Compound, Space group, System, Functional, Remark, Bulk elastic modulus [GPa], lab value
Y5Al2N7, R-3m, -, PET-MAD-S 1.6 (machine-learned potential), -, 171, -
Ga4P3N, P-43m, -, GFN1-xTB (tight binding), -, 72, -
ZnSe, P63mc, in the unit cell of ZnS, Stillinger-Weber (force field), -, 240, unstrained ZnSe (F-43m): bulk modulus 62.4 GPa
MoFe2Al, I4/mmm, -, SevenNet-l3i5 (machine-learned potential), doubtful, 232, -
ZrTi2N2O, I4mm, -, MACE-MPA-0 (machine-learned potential), -, 251, -
ordered Ba0.5Sr0.5PbO3, P4/mmm, -, MACE-MPA-0 (machine-learned potential), -, 106, -
Ba2AlTaO6, P4/mmm, -, PET-OMat-S (machine-learned potential), -, 153, -
LiInTe2, R3m, -, MACE-MPA-0 (machine-learned potential), -, 23, -